First-principles data

Formula; Symmetry; Method; Result; expt.
KNi(SeH)Se; P21/m; r²SCAN; E_f -0.56 eV/atom; -
FeCa2O3Br; P4/nmm; r2SCAN+U; "volumetric mass density 3.95 g/cm³; decomposition energy (negative if stable) -2 meV atom⁻¹"; -
ThMn12-type Fe12Zr; I4/mmm; r²SCAN; "largest atomic magnetic moment 2.88 Bohr magnetons; magnetic polarization J 2.10 T; absolute spin polarisation at the Fermi level 41 %; energetic preference for ferromagnetism over the lowest-lying alternative ordering 202 meV per magnetic atom"; -
FeCrSi2; P21; r²SCAN; cell volume per atom 11.6 Å³ per atom; -
HgCs2F4; I4/mmm; r²SCAN; "volumetric mass density 5.75 g/cm³; decomposition energy (negative if stable) -8 meV atom⁻¹; cohesive energy 3.17 eV/atom"; -
Ir2CoFe; P4mm; r²SCAN; E_f -0.06 eV/atom; -
MgI2O8; P2; r²SCAN; "volumetric mass density 4.99 g/cm³; decomposition energy (negative if stable) 191 meV atom⁻¹; cohesive energy 3.06 eV/atom"; -
CsCo2H4; F-43m; r²SCAN; cell volume per atom 16.4 Å³ per atom; -
MoNbLaKO6; C2/m; HSE; "calculated E_g^dir 2.25 eV; volumetric mass density 5.93 g/cm³"; -
Na4Ni3FeO8; R-3m; r2SCAN+U; cell volume per atom 10.1 Å³ per atom; -
NbMoO4; Cmmm; r2SCAN+U; volumetric mass density 5.85 g/cm³; -
YCl3; Pnma; r2SCAN+rVV10; cell volume per atom 23.2 Å³ per atom; YCl3 (C2/m): volume = 31.05 Å³/atom (diffraction)